Simulation summary

Formula; Space group; System; Theory; Remark; Result; experiment
TiRuIrGa; F-43m; -; r2SCAN; -; "mean phonon frequency (Ti) 263 cm-1; mean phonon frequency (Ru) 191 cm-1; mean phonon frequency (Ir) 139 cm-1; mean phonon frequency (Ga) 193 cm-1"; -
Zr5Te4; I4/m, #87; -; r2SCAN; -; "highest mode slope 2.7 cm-1/GPa; highest mode Gruneisen parameter 0.95; least Gruneisen parameter of modes from 50 cm-1 0.5; bulk modulus 72 GPa"; -
Ho(CH3ON)2(HCO2)3; C2, #5; -; HSE06; -; "electronic permittivity 2.48; refractive index 1.58; birefringence 0.040; reflectance below the gap 0.050; electronic polarisability 19.3 Å³ per formula unit"; -
Bi4SnTe7; P-3m1, #164; -; r²SCAN + SOC; The undoped crystal's own electrons and holes change the coefficient by 10 μV/K or more up to 10¹⁹ per cm³ at 300 K, up to 10²⁰ at 600 K and up to 10²⁰ at 900 K, and the second set's often at heavier doping and lower temperature too. Those values, of which some even have their sign reversed, hang on the gap, and on giving electrons and holes the same relaxation time. r2SCAN usually makes a gap too narrow. HSE06 gives these bands a gap of 0.06 eV; "undoped carriers of each sign (300 K) 5.8e+18 per cm³; undoped carriers of each sign (600 K) 2.9e+19 per cm³; undoped carriers of each sign (900 K) 6.8e+19 per cm³"; -
YB; Cmcm, #63; -; r²SCAN+rVV10; without LO-TO splitting; top optical phonon 951 cm⁻¹; -
Cs2NaVCl6; Fm-3m, #225; -; r²SCAN+U+rVV10; -; volume 27 Å³ per atom; volume 27.72 Å³/atom (296 K, diffraction)
MgRh2IrO6; R3, #146; at 300 K; r2SCAN; -; "frequency below which heat is carried (50%) 80 cm-1; frequency below which heat is carried (90%) 138 cm-1"; -
NiIr3; I4/mmm, #139; Ir 4f core-level photoemission, reference: iridium, in space group 225; r2SCAN; -; "binding energy from the Fermi level 60.42 eV; binding energy shift -0.38 eV; initial state part of the shift -0.32 eV; screening part of the shift -0.06 eV"; -
Nd2Zr2O7; Fd-3m, #227; at 300 K; r2SCAN; -; "lattice thermal conductivity 1.7 W/(m K); isotopically pure lattice thermal conductivity 1.8 W/(m K); lattice thermal conductivity in 100 nm grains 1.4 W/(m K); lattice thermal diffusivity 0.73 mm²/s; isochoric heat capacity 2.38 MJ/(m³ K); heat capacity weighted anharmonic linewidth percent of frequency 7.7"; thermal conductivity 1.42 W/(m K) (pyrochlore, ceramic, 293 K, approximate value)
LaAl3(BO3)4; R32, #155; -; r2SCAN; -; "electron Frohlich coupling 9.40; hole Frohlich coupling 5.51; mean longitudinal polar phonon 59 meV"; -
CsGeB3O7; Pna21, #33; -; r2SCAN; -; "refractive indices for light polarised (along a) 1.566; refractive indices for light polarised (along b) 1.582; refractive indices for light polarised (along c) 1.610"; -
K2PtSe2; Immm, #71; -; r²SCAN+rVV10; -; "mean on site force constant (K) 33 N/m; mean on site force constant (Pt) 200 N/m; mean on site force constant (Se) 123 N/m"; -